With MACE-MPA-0 (machine-learned potential), we obtain for Hf2TiWO8 in Pmmm, no. 47 ([100] axis strained uniaxially by +0.8%) a volume of 12 Å^3/atom. With SevenNet-0 (machine-learned potential), we obtain for Sc2MnS4 in Fd-3m (+1.6% uniaxial strain along [001]) a volume of 21 Å^3/atom. In experiments on unstrained Sc2MnS4 (Fd-3m), the volume is 21.30 Å³/atom (diffraction).